First-principles data

r2SCANh predicts that germanium(IV) fluoride (space group C2/c) has a calculated minimum direct energy gap of 7.770 eV.
LDA predicts that copper niobium selenide (space group I-42m) has a calculated minimum direct energy gap of 0.339 eV. In experiments on Cu3NbSe4 (P-43m), the smallest direct gap is 2.45 eV (powder, optical absorption).
HSE06 gives Ge9Sn (space group I-4) (-0.8% (001) biaxial strain) a calculated minimum direct energy gap of 0.625 eV. In experiments on Ge0.9Sn0.1 (alloy, Fd-3m), the smallest direct gap is 0.53 eV (film, 59 nm, 82 K, photovoltage spectroscopy).
HSE06 predicts that AgAlCd2Se4 (space group Cm) has a calculated minimum direct energy gap of 1.225 eV.
B3LYP gives calcium metavanadate (space group C2/m) a calculated minimum direct energy gap of 4.344 eV.
r2SCAN+D3(BJ) predicts that C12H10Br2CdN2O4 (space group P-1) (with the lattice vectors of C12H10Cl2CdN2O4) has a calculated minimum direct energy gap of 2.341 eV.
PBEsol gives S2SeTe3Zn6 (space group P1) a calculated minimum direct energy gap of 1.171 eV.
r2SCANh gives silicon carbide (space group Pnnm) a calculated minimum direct energy gap of 1.962 eV. Experimentally, SiC (3C, F-43m) has a smallest direct gap of 6.0 eV (298 K).